{"formula": "ordered Ca0.5Sr0.5ZrO3", "sg": "P4/mmm, no. 123", "case": "P = 3 GPa", "xc": "PET-OMat-S (machine-learned potential)", "average volume per atom [A^3/atom]": 14.1}
{"formula": "Li4AuF5", "sg": "R-3m, no. 166", "case": "fixed Li4AgF5 cell", "xc": "PBE", "hole effective mass m_h* harmonically averaged over directions [m0]": 0.992}
{"formula": "lithium indate", "sg": "Pna2_1, no. 33", "case": "P = 4 GPa", "xc": "PBE0@PBE", "computed energy gap [eV]": 3.79, "observed": "LiInO2 (I41/amd): optical gap = 4.0 eV (from a Tauc plot, at an unstated temperature, by diffuse reflectance, on a powder)"}
{"formula": "Sr2CaFeO4", "sg": "Pmmm, no. 47", "xc": "PBE", "computed energy gap [eV]": 0.00}
{"formula": "LaNaTi2O6", "sg": "P4/mmm, no. 123", "xc": "PBE", "average volume per atom [A^3/atom]": 11.9}
{"formula": "ordered Mg0.25Zn0.75O", "sg": "Cm, no. 8", "case": "ordering with Cm symmetry, 46% of pairs unlike", "xc": "PBEsol", "average volume per atom [A^3/atom]": 11.9}
{"formula": "LaPb2NbO6", "sg": "P4/mmm, no. 123", "xc": "PBE", "formation enthalpy [eV/atom]": -1.93}
{"formula": "Li2CS3", "sg": "C2/m, no. 12", "xc": "SevenNet-0 (machine-learned potential)", "remark": "without LO-TO splitting", "top zone-centre optical mode [cm^-1]": 783}
{"formula": "Co3Pd", "sg": "Imm2, no. 44", "case": "uniaxially strained by -2% along [100]", "xc": "r2SCAN", "density of states N(E) averaged over approximately E_F ± 0.2 eV [states/eV per atom]": 0.791, "Fermi-surface average of v_F [10⁵ m/s]": 3.691, "spin polarisation in the vicinity of the Fermi level [%]": -69.58, "largest local spin magnetic moment μ_spin [Bohr magnetons]": 1.928}
{"formula": "Sr2HfSnO6", "sg": "I4/m", "xc": "PBE", "conduction-band effective mass [m0]": 0.38}
{"formula": "HfNb", "sg": "Cm, no. 8", "xc": "r2SCAN", "density of states N(E) averaged over approximately E_F ± 0.2 eV [states/eV per atom]": 1.292}
{"formula": "GeBiSbS4", "sg": "Cm, no. 8", "xc": "PET-OMat-S (machine-learned potential)", "remark": "doubtful: it includes the strain energy of another functional's geometry", "formation enthalpy [eV/atom]": -0.22}
{"formula": "tetragonal sodium metaniobate", "sg": "P4/mbm, no. 127", "xc": "PBEsol", "energy difference ΔE with respect to the Cmcm phase [meV atom⁻¹]": 3.40}
{"formula": "TiPtSi", "sg": "F-43m", "case": "-2.4% biaxial strain in the (001) plane", "xc": "PBE", "ΔE vs. the undeformed cell [meV atom⁻¹]": 12.60, "average in-plane normal stress (+ tensile, − compressive) [GPa]": -4.911}
{"formula": "zirconium cobalt trihydride", "sg": "Cmcm, no. 63", "xc": "PBE", "longest center-to-vertex distance in the Zr coordination polyhedron [angstrom]": 2.241}
{"formula": "ordered Mg0.5Zn0.5Si0.5Ge0.5O3", "sg": "R3, no. 146", "xc": "LDA", "computed minimum direct energy gap [eV]": 3.381}
{"formula": "ordered Sn3.5Ge1.5Pb", "sg": "P3m1, no. 156", "xc": "TPSS", "remark": "doubtful: it includes the strain energy of another functional's geometry", "formation enthalpy [eV/atom]": 0.11}
{"formula": "ZrTl", "sg": "P4/nmm, no. 129", "xc": "PBE", "density of states N(E) averaged over approximately E_F ± 0.2 eV [states/eV per atom]": 1.190, "Fermi-surface average of v_F [10⁵ m/s]": 3.073}
{"formula": "aluminium nitride", "sg": "P6_3/mmc, no. 194", "xc": "PBEsol", "static relative permittivity": 18.1, "observed": "AlN (phase not stated): static permittivity = 8.5 (ceramic, liquid-phase sintered)"}
{"formula": "RuCo2Al", "sg": "Fm-3m, no. 225", "xc": "PBEsol", "bulk modulus B_0 [GPa]": 217}
{"formula": "HfTaC2", "sg": "C2/m", "case": "C2/m order", "xc": "r2SCAN", "formation enthalpy [eV/atom]": -0.98}
{"formula": "Sr2HfRuO6", "sg": "P4/mbm, no. 127", "xc": "r2SCAN", "average volume per atom [A^3/atom]": 12.8}
{"formula": "Cd2Zn2S3Se", "sg": "P3m1", "xc": "GLLB-SC", "hole effective mass m_h* harmonically averaged over directions [m0]": 0.406}
{"formula": "full-Heusler VFe2Al", "case": "uniaxial ε_[001] = -4.5%, ε_⊥ = 0", "xc": "LDA", "softest optical mode frequency at q = 0 (negative if unstable) [cm^-1]": 266.5}
{"formula": "VW2CN2", "sg": "P3m1, no. 156", "xc": "PET-MAD-S 1.6 (machine-learned potential)", "remark": "without LO-TO splitting", "top zone-centre optical mode [cm^-1]": 656}
{"formula": "SnSb2Te4", "case": "two-dimensional structure", "xc": "PET-OMat-S (machine-learned potential)", "formation enthalpy [eV/atom]": -0.18}
{"formula": "cubic perovskite strontium tin oxide", "xc": "PBEsol", "conduction-band effective mass [m0]": 0.20}
{"formula": "B3 aluminum monophosphide", "case": "uniaxial ε_[001] = +1.5%, ε_⊥ = 0", "xc": "LDA", "softest optical mode frequency at q = 0 (negative if unstable) [cm^-1]": 430.9, "ε_∞ (isotropic average)": 8.350, "directionally averaged long-wavelength refractive index": 2.890, "optical anisotropy Δn (n_e − n_o)": 0.014, "observed": "unstrained AlP (F-43m): electronic permittivity = 7.5 (300 K); unstrained AlP (zincblende, F-43m): refractive index = 3 (300 K)"}
{"formula": "HfTaSSe3", "sg": "P3m1", "xc": "r2SCAN", "remark": "doubtful: it includes the strain energy of another functional's geometry", "formation enthalpy [eV/atom]": -1.23}
{"formula": "GeTi3O8", "sg": "C2", "xc": "HSE06", "computed minimum direct energy gap [eV]": 5.149}
{"formula": "tin monophosphide", "sg": "P-6m2, no. 187", "xc": "PBEsol", "ρ [g cm⁻³]": 5.910, "average nearest-neighbor distance [angstrom]": 2.776, "cell length a [angstrom]": 3.703, "c-axis length [angstrom]": 3.542, "shortest interatomic distance involving Sn [angstrom]": 2.776, "observed": "SnP (hexagonal): density = 4.98 g/cm³ (298 K)"}
{"formula": "B5AlN6", "sg": "R3, no. 146", "case": "uniaxially strained by +1% along [0001]", "xc": "GFN1-xTB (tight binding)", "ΔE vs. the undeformed cell [meV atom⁻¹]": 1.332, "axial stress under uniaxial loading (tensile positive) [GPa]": 6.244}